Mn5CrO8 (P1) by PBE+U -> net magnetization 0.07 Bohr magnetons per atom
2H-NiAgO2 (P6_3/mmc), at the lattice parameters of AuNiO2 by RPBE -> net magnetization 0.25 Bohr magnetons per atom
VFe6Co5 (Cmmm), +6.75% shear strain between [100] and [010] by DFT (PBE) (remark: doubtful) -> net magnetization 1.91 Bohr magnetons per atom
CoZn5O6 (P3m1) by DFT (PBE) -> net magnetization 0.25 Bohr magnetons per atom
rhombohedral V2O3 by DFT (PBE) -> net magnetization 0.44 Bohr magnetons per atom
CrBr2 (C2/m), at p = 6 GPa by LDA (VWN) (remark: not the ground state) -> net magnetization 1.33 Bohr magnetons per atom
TiNbCo4 (Pmma), +0.8% biaxial strain in the (010) plane by DFT (PBE) -> net magnetization 0.18 Bohr magnetons per atom
SnGaCo2 (P4/mmm), at p = 3 GPa by DFT (PBE) -> net magnetization 0.34 Bohr magnetons per atom
Ni3Fe (Pmmn), +2% biaxial strain in the (001) plane by DFT (PBE) -> net magnetization 1.17 Bohr magnetons per atom; vs measured: unstrained Fe0.25Ni0.75 (Pm-3m): saturation moment per atom 1.22 μB (single crystal, 300 K, atomically ordered, volume magnetization)
L21 InMnNi2 by DFT (PBE) -> net magnetization 1.06 Bohr magnetons per atom; vs measured: saturation moment per atom 1.1 μB (powder, ground-state spontaneous magnetisation)
CrYO3 (R-3c) by HSE06 hybrid DFT -> net magnetization 0.00 Bohr magnetons per atom
stannite SnMnCu2S4 by DFT (PBE) -> net magnetization 0.61 Bohr magnetons per atom; vs measured: saturation moment per atom 0.5875 μB (in a saturating field, 1.4 K, vibrating-sample magnetometry)